Formula	Space group	System	Method	Remark	Result	lab value
SrAu2SnSe2S2	C2	-	PET-MAD-S 1.6 (machine-learned potential)	doubtful: it relaxed to a cell whose proportions differ from the given one's by over 8%	transverse elastic wave velocity in the polycrystal 1.090 km s⁻¹; Θ_D (elastic) 120.6 K	-
RhCu2Al3	P4/mmm	Ge substituting for Al (next to 6 Al, 4 Cu and 4 Rh), 1 in 12	r2SCAN-L	doubtful: it includes the strain energy of another functional's geometry	substitution energy 1.67 eV	-
Ca2Cu2Ga(010) surface	C2/c	d_slab = 5.6 Å	HSE06	-	calculated bandgap energy 0.00 eV	-
avogadrite (KBF4)	Pnma	(100) surface, 4.3 Å film	HISS	-	calculated minimum direct energy gap 10.62 eV	-
ZrSnTe4	Imma	(110) surface, 14.0 Å film	PBEsol	-	surface energy σ 0.28 J/m²	-
zinc aluminum selenide	I-42m	Al-site Sn (Sn_Al), 1-in-10 replacement	DD-PBE0	-	calculated widest DOS gap near the Fermi level E_F 1.270 eV; calculated gap between the highest occupied and lowest unoccupied levels 0.794 eV; total magnetic moment per cell 1 Bohr magnetons; largest atomic spin magnetic moment 0.177 Bohr magnetons	ZnAl2Se4 (I-4): band gap = 3.52 eV (at 13 K, by optical spectroscopy, on a single crystal)
Sr2CaSe3	Cmcm	-	HSE06	-	ρ_calc 4.241 g cm⁻³; avg. NN distance r_NN 3.064 Å; unit-cell edge length a 12.74 Å; cell length b 7.356 Å; c-axis length 7.555 Å; average nearest-neighbor distance around Ca (CN = 6) 3.053 Å	-
ZrNbGa	P4/nmm	-	OFR2	doubtful: it includes the strain energy of another functional's geometry	formation energy from the elements -0.47 eV atom⁻¹	-
Y2RuNi	Fm-3m	(110) surface, 9.5 Å film	HSEsol	-	E_vac − E_F 3.45 eV	-
Si	P21/m	Ga substituting for Si (site 6 of 9), 1 in 36	AM05	doubtful: it includes the strain energy of another functional's geometry	substitution energy 0.75 eV	-
NbNiSi2	P4/nmm	neutral Si on the Nb site (Si_Nb), 32-site supercell, all Δμ = 0 relative to the elemental phases	PET-OMat-S (machine-learned potential)	-	E_form 4.14 eV	-
chalcopyrite silver aluminum telluride	-	Al-site W (W_Al), 1-in-8 replacement	evGW@r2SCAN	-	calculated gap between the highest occupied and lowest unoccupied levels 0.591 eV	-
Rb3TcO4	I-42m	-	PBEsol	-	electron effective mass 1.47 mₑ	-
Fe4Co3Pd(110) surface	I4_1/amd	d_slab = 10.2 Å	TM	doubtful: it includes the strain energy of another functional's geometry	surface energy σ 2.57 J/m²	-
BeZnMg6S8	Amm2	-	PET-OMat-S+D3(BJ) (machine-learned potential)	-	Hill-averaged shear modulus G_H 23.06 GPa; Young's modulus (Voigt–Reuss–Hill average) 61.92 GPa; highest phonon frequency at q = 0 for the cell used in the calculation 491.6 cm⁻¹; BeMg3S4–ZnMg3S4 mixing energy (I-42m endmembers as reference) 5.190 meV per atom; Voigt-Reuss-Hill Poisson ratio ν_VRH 0.342; longitudinal wave velocity of the polycrystalline aggregate 6.347 km s⁻¹	-
CdI2-type nickel dioxide	-	O-site As (As_O), 1-in-18 replacement	r2SCAN+D3(BJ)	-	unit-cell edge length a 2.815 Å; c-axis length 4.328 Å; volume change per atom 1.893 %	-
Cu3AsS4	P-43m	Co substituting for Cu, 1 in 12	BEEF-vdW	-	DOS within ~0.4 eV of E_F 0.416 states/eV per atom; DOS spin polarization near E_F -3.21 %; largest atomic spin magnetic moment 1.550 Bohr magnetons	-
InGa2AlAs4	I-4	-	PET-OMat-S+D3(BJ) (machine-learned potential)	-	formation energy from the elements -0.28 eV atom⁻¹	-
ordered W0.5Mo0.5S2	Pc	two-dimensional structure, 1L nanosheet	MS-PBEl	-	directionally averaged hole effective mass (harmonic mean) 0.458 mₑ	-
TiSi2-type RuAl2	-	Ru-site Se (Se_Ru), 1-in-8 replacement	r2SCAN	-	substitution energy 5.25 eV	-
Hf2ZrCo3	P4/mmm	-	HSE06	-	calculated bandgap energy 0.00 eV	-
Ga3NP2(010) surface	Imm2	d_slab = 10.9 Å	r2SCAN	-	calculated bandgap energy 0.74 eV	-
YbNi2Si2(100) surface	I4/mmm	d_slab = 3.9 Å	PBEsol	doubtful	DOS within ~0.2 eV of E_F 1.433 states/eV per atom	-
ScZr3In3	-	(0001) film, about 12 Å thick (on the ordered crystal's own axes), with Al for the outermost In	HISS	-	calculated bandgap energy 0.00 eV	-